DFT results

Crystal	Space group	Case	Theory	Remark	Result	experiment
(10-10) FeCo3Pd2 surface	P-3m1	9.0 Å thin film	hybrid DFT (HSE06)	-	magnetic moment per atom 1.65 μB per atom	-
ZrAgAl	P-6m2	(11-20) surface, 11.2 Å film	DFT (r2SCAN)	-	specific surface energy 1.70 J/m²	-
(0 1 0) iron tetraboride surface	Pnnm	7.9 Å thin film	DFT (PBEsol)	-	average distance from each atom to its closest neighbor 1.740 Å; film thickness measured between the outermost atomic centers 7.308 Å; shortest interatomic contact 1.628 Å	-
NbSe4	P4/mcc	(100) surface, 5.9 Å film	hybrid DFT (HSE06)	doubtful: it includes the strain energy of another functional's geometry	specific surface energy -0.05 J/m²	-
(11-20) ScPdGa surface	P-6m2	6.5 Å thin film	HSEsol	-	calculated band gap E_g 0.00 eV	-
Nb2MoVS8	Pmm2	Va_Nb⁰ (site 2 of 2), 24-site supercell	PBEsol+DMFT	-	largest persistent d-electron local moment in the paramagnet 0.583 μB; largest equal-time local magnetic moment of any d shell 1.817 μB	-
Ca2Pt3InGa4	P-4m2	-	DFT (r2SCAN)	-	unit-cell edge length a 4.229 Å; c 10.94 Å	-
Cu3In2GaSe6	C2	-	DFT (r2SCAN)	-	formation energy -0.56 eV atom⁻¹	-
SrBiVO5	P-1	-	DFT (r2SCAN)	doubtful	CBM effective mass 2.47 m_0	-
LaNiGe3	I4mm	Si_Ge (5-fold site), on 1 of 15 sublattice sites	DFT (PBEsol)	-	DOS near E_F (about ±0.4 eV) 0.278 states/eV per atom	-
(1 0 0) Al2MnWO8 surface	Cmmm	9.3 Å thin film	DFT (r2SCAN)	-	magnetic moment per atom 0.25 μB per atom	-
Sc3UCu8Si8	I4mm	-	DFT (PBEsol)	-	density ρ 6.312 g/cm³; average distance from each atom to its closest neighbor 2.417 Å; unit-cell edge length a 5.401 Å; c 19.94 Å; mean nearest-neighbour (NN) distance of uranium for a coordination number of 16 3.038 Å; mean nearest-neighbour (NN) distance of scandium for a coordination number of 16 3.033 Å	-
Al6BP7	R3m	Va_P⁰ (site 6 of 7), 42-site supercell	DSH	-	calculated largest gap near E_F 1.029 eV; cell spin magnetic moment 1 μB; maximum local spin moment 0.198 μB	-
(0 1 0) MgZn3O4 surface	Cmcm	7.8 Å thin film	DFT (r2SCAN)	-	calculated minimum direct band gap 0.698 eV	Mg0.25Zn0.75O (alloy, wurtzite, P63mc): band gap 3.8 eV (film, 300 K, optical absorption)
VCr3	Cmcm	C_i⁰, V-rich case, periodic cell with 32 atoms	r²SCAN+rVV10	-	formation energy E_f 0.77 eV	-
(1 0 0) LaO2 surface	P-1	8.8 Å thin film	DFT (r2SCAN)	-	specific surface energy 0.75 J/m²	-
(1 0 0) Ir3Ni7 surface	C2/m	12.6 Å thin film	r²SCAN+rVV10	-	DOS near E_F (about ±0.2 eV) 1.629 states/eV per atom	-
(1 0 0) YRhPO surface	P4/nmm	3.9 Å thin film	PBEsol+DMFT	-	largest persistent d-electron local moment in the paramagnet 0.116 μB; largest equal-time local magnetic moment of any d shell 1.190 μB; ratio of the quasiparticle effective mass to the band mass 1.073	-
(11-20) ScIn2N3 surface	P3m1	7.0 Å thin film	DFT (r2SCAN)	-	specific surface energy 1.57 J/m²	-
RbInMo2O8	P-3m1	S substituting for O (1-fold site), 1 in 24	DFT (PBEsol)	-	ΔE_sub 2.16 eV	-
Y3NiAl3Ge2	P-62m	(10-10) surface, 11.9 Å film	r²SCAN+rVV10	-	specific surface energy 1.32 J/m²	-
NbW3Mo2	Imma	(110) surface, 4.0 Å film	HISS	doubtful: it includes the strain energy of another functional's geometry	specific surface energy 3.68 J/m²	-
(1 0 0) CrRu2 surface	Pnma	10.3 Å thin film	DFT-LDA	doubtful: it includes the strain energy of another functional's geometry	specific surface energy 3.63 J/m²	-
(11-20) AcCuTeO6 surface	P312	7.8 Å thin film	DFT (PBEsol)	-	calculated band gap E_g 0.00 eV	-